DFT results

[r²SCAN0] Bi2MoO6 (P21/c): ΔHf = -1.6 eV/atom
[r²SCANh] skutterudite cobalt triarsenide (remark: without LO-TO splitting): maximum zone-center phonon frequency (no LO-TO splitting) = 331 cm^-1
[PBE+D3] α-tin monoselenide (Pnma, orthorhombic) (remark: of the electrons alone, at long wavelengths): optical refractive index = 4.76, linear birefringence = 0.646 [experimental value: refractive index 3.8 (at 589 nm)]
[B3LYP] bcc lithium metal: lattice constant a = 3.428 Å [experimental value: a = 3.51 Å (bcc, 298 K)]
[B3LYP] copper indium telluride (I4̄2d, tetragonal): computed smallest direct gap = 1.05 eV [experimental value: band gap 0.95 eV (chalcopyrite, 298 K)]
[r2SCAN] rhombohedral bismuth telluride (R3̄m, rhombohedral), structure relaxed with r2SCAN+rVV10: ion-clamped dielectric constant = 24.2 [experimental value: electronic permittivity 85 (single crystal, in the basal plane, infrared optics)]
[HSE06+D3] InLa₄SbS₉ (P4₁2₁2, tetragonal): computed smallest direct gap = 3.13 eV [experimental value: optical gap 2.07 eV]
[PBE+D3] L12 AuCu₃: lattice constant a = 3.719 Å [experimental value: a = 3.748 Å (AuCu3 I, 291 K, X-ray diffraction)]
[r²SCAN0] rocksalt calcium selenide: shear modulus (isotropic average) = 37.0 GPa, polycrystalline elastic modulus E = 90.1 GPa, ν_iso = 0.216, single-crystal elastic constant C11 = 118 GPa, single-crystal elastic constant C12 = 20.2 GPa, single-crystal elastic constant C13 = 20.2 GPa
[PBE0] barium nickel tantalate (P3̄m1, trigonal): ion-clamped dielectric constant = 4.30
[r²SCAN0] tellurium tetraiodide (I4₁/amd, tetragonal): computed smallest direct gap = 3.35 eV
[HSE06] Na2SrGeS4 (R3c): computed smallest direct gap = 3.85 eV [experimental value: band gap 3.8 eV (powder, optical absorption edge)]